Simulation summary

TaNb<sub>2</sub> (Cmmm, No. 65) by PBEsol (remark: without LO-TO splitting) => top zone-centre optical mode 209 cm-1
BaCd<sub>2</sub>O<sub>3</sub> (Immm, No. 71) by MACE-MPA-0 (machine-learned potential) (remark: without LO-TO splitting) => top zone-centre optical mode 386 cm-1
K<sub>2</sub>GeBr<sub>4</sub> (C2/m, No. 12), on the lattice of K2SnBr4 by PBEsol (remark: without LO-TO splitting) => top zone-centre optical mode 145 cm-1
PbCd3Se2Te2 (Cm) by r2SCAN (remark: without LO-TO splitting) => top zone-centre optical mode 143 cm-1
CrC<sub>2</sub> (P6/mmm, No. 191), on the lattice of CrB2 by r2SCAN (remark: without LO-TO splitting) => top zone-centre optical mode 424 cm-1
SrCaO4 (P2/c) by HSE06 (remark: without LO-TO splitting) => top zone-centre optical mode 953 cm-1
BaZnGa (P6<sub>3</sub>/mmc, No. 194), on the lattice of SrZnGa by HSE06 (remark: doubtful: it relaxed to a cell whose proportions differ from the given one's by over 8%; without LO-TO splitting) => top zone-centre optical mode 189 cm-1
AlYSn<sub>2</sub> (I4/mmm, No. 139) by PBEsol (remark: without LO-TO splitting) => top zone-centre optical mode 228 cm-1
P<sub>2</sub>S (P2<sub>1</sub>/m, No. 11) by rev-vdW-DF2 (remark: without LO-TO splitting) => top zone-centre optical mode 474 cm-1
Cu<sub>2</sub>Ga<sub>3</sub> (P-3m1, No. 164), +1.5% uniaxial strain along [0001] by HSE06 (remark: without LO-TO splitting) => top zone-centre optical mode 208 cm-1
Cu<sub>3</sub>Sn<sub>4</sub> (C2/m, No. 12), +2.25% shear strain between [100] and [010] by PET-OMat-S (machine-learned potential) (remark: without LO-TO splitting) => top zone-centre optical mode 172 cm-1
Hf<sub>4</sub>N (Pm-3m, No. 221), -0.75% uniaxial strain along [001] by HSE03 (remark: without LO-TO splitting) => top zone-centre optical mode 495 cm-1
RuAsTe (P2<sub>1</sub>/c, No. 14), +1.8% shear strain between [100] and [010] by r2SCAN (remark: without LO-TO splitting) => top zone-centre optical mode 297 cm-1
CaLaNi<sub>2</sub>Si<sub>4</sub> (Amm2, No. 38), +1% biaxial strain in the (100) plane by PBEsol (remark: without LO-TO splitting) => top zone-centre optical mode 393 cm-1
Cd<sub>2</sub>Hg<sub>3</sub>STe<sub>4</sub> (Cm, No. 8), -1.6% uniaxial strain along [010] by r2SCAN (remark: without LO-TO splitting) => top zone-centre optical mode 255 cm-1
AlBAs<sub>2</sub> (P-4m2, No. 115), -0.5% biaxial strain in the (001) plane by r2SCAN (remark: without LO-TO splitting) => top zone-centre optical mode 616 cm-1
Ni3In2Bi (P-6m2) by HSE06 (remark: without LO-TO splitting) => top zone-centre optical mode 233 cm-1
TaOCl2Br (C2/m) by HSE06+D3(BJ) (remark: without LO-TO splitting) => top zone-centre optical mode 464 cm-1
B19 TiAu (Pmma) by PET-OMat-S (machine-learned potential) (remark: without LO-TO splitting) => top zone-centre optical mode 196 cm-1
Na2MoO2Te2 (C2/c) by HSE06 (remark: without LO-TO splitting) => top zone-centre optical mode 938 cm-1
BiInF<sub>6</sub> (R-3, No. 148) by r2SCAN (remark: without LO-TO splitting) => top zone-centre optical mode 553 cm-1
TaB<sub>2</sub>F<sub>8</sub> (C2/m, No. 12) by r2SCAN+rVV10 (remark: without LO-TO splitting) => top zone-centre optical mode 1272 cm-1
BaSbAsO<sub>6</sub> (P312, No. 149), at 4 GPa by PBEsol (remark: without LO-TO splitting) => top zone-centre optical mode 697 cm-1
Fe<sub>2</sub>InB<sub>2</sub> (Cmmm, No. 65) by HSE06 (remark: not the ground state; without LO-TO splitting) => top zone-centre optical mode 862 cm-1
Be4Se3O (P-43m), +1% uniaxial strain along [110] by N12 (remark: without LO-TO splitting) => top zone-centre optical mode 668 cm-1
HfZrPtS6 (P3m1) by r2SCAN+D3(BJ) (remark: without LO-TO splitting) => top zone-centre optical mode 360 cm-1
YTiC (P4/nmm) by HSE06 (remark: without LO-TO splitting) => top zone-centre optical mode 724 cm-1
TaRh<sub>3</sub> (P6<sub>3</sub>/mmc, No. 194) by SevenNet-0 (machine-learned potential) (remark: without LO-TO splitting) => top zone-centre optical mode 194 cm-1
NbCr<sub>3</sub> (Immm, No. 71), on the lattice of VCr3 by MACE-MPA-0 (machine-learned potential) (remark: without LO-TO splitting) => top zone-centre optical mode 374 cm-1
HfWB2 (Amm2) by PET-OMAD-S (machine-learned potential) (remark: without LO-TO splitting) => top zone-centre optical mode 623 cm-1
indium mononitride (InN), +4.5% shear strain between [1-100] and [0001] by vdW-DF3-opt1 (remark: without LO-TO splitting) => top zone-centre optical mode 560 cm-1 [observed: InN (F-43m): highest zone-centre phonon = 457 cm⁻¹ (film, Raman scattering)]
dicobalt boride (Co<sub>2</sub>B) (I4/mcm, No. 140), +1.6% biaxial strain in the (001) plane, other dimensions held by HSE06 (remark: without LO-TO splitting) => top zone-centre optical mode 683 cm-1